We ran HSE06@PBE on Ba$_{2}$TlPCl$_{2}$ in P-6m2 (+4.5% biaxial strain parallel to (0001), zero out-of-plane strain) and found that its theoretical E$_{g}$ (direct) is 1.090 eV.
When Sc$_{2}$GeO$_{4}$ in Fd-3m is calculated with mBJ, the theoretical E$_{g}$ (direct) is 3.089 eV.
When inverse perovskite Sr$_{3}$GeO in Pnma (under uniaxial strain of -2.4% in the [010] direction) is calculated with GW (G0W0 from r2SCAN) (remark: doubtful: the k-mesh, or the interpolation on it, may be too coarse), the theoretical E$_{g}$ (direct) is 0.870 eV.
When MgHgGe$_{2}$P$_{4}$ in I-4 is calculated with DFT-r2SCAN, the theoretical E$_{g}$ (direct) is 1.359 eV.
We ran DD-RSH-CAM on RbCdBiBr$_{6}$ in P312 and found that its theoretical E$_{g}$ (direct) is 5.588 eV.
When Lu3AlO6 in Cmc21 is calculated with DFT-PBEsol, the theoretical E$_{g}$ (direct) is 3.979 eV.
We ran MGGAC on InSbSe$_{3}$ in Cmc2$_{1}$ and found that its theoretical E$_{g}$ (direct) is 1.501 eV. Experiment gives InSbSe3 (Pnma) a band gap of 0.92 eV (optical measurement).
When C$_{11}$H$_{13}$ClN$_{2}$O in P-1 (+1.5% [100] uniaxial strain, lateral dimensions fixed) is calculated with HSE06+D3, the theoretical E$_{g}$ (direct) is 4.206 eV.
We ran DFT-HSE06 on Mg2CdZn2Te5 in I-4m2 and found that its theoretical E$_{g}$ (direct) is 2.237 eV.
When PoSe2 in R-3m (+3% uniaxial strain along [1-100]) is calculated with DFT-HSE06, the theoretical E$_{g}$ (direct) is 0.702 eV.
When C14H14N4O6 in P-1 (at 1.5 GPa) is calculated with TPSSh, the theoretical E$_{g}$ (direct) is 3.030 eV.
When antiperovskite Ca3SnO in Pm-3m (at 0.5 GPa) is calculated with r2SCAN50, the theoretical E$_{g}$ (direct) is 2.400 eV.